Simulation summary

tetragonal RuRhAl<sub>2</sub> (P4/mmm) / PET-OMat-S (machine-learned potential) / atomic volume 13.5 A^3/atom
FeNiTe2 (P-3m1) / GGA-PBEsol / atomic volume 17.1 A^3/atom
alpha-cobalt / MEAM (force field) / atomic volume 11.1 A^3/atom; vs experiment: volume = 11.07 Å³/atom (diffraction)
cubic Cu<sub>4</sub>Zr<sub>3</sub>Pd (Im-3m) / EAM (force field) / atomic volume 15.6 A^3/atom